Computed values

1. Fe2Ta [#227]: hybrid DFT (HSE06) DOS within ~0.2 eV of EF 0.466 states/eV per atom, spin polarization near EF 56.87 %, GH 91.27 GPa, VRH-averaged elastic modulus E 231.8 GPa, single-crystal elastic constant C11 280.1 GPa, single-crystal elastic constant C12 111.7 GPa [experimental value: Fe2Ta (P63/mmc): Young's modulus 282 GPa (nanoindentation)]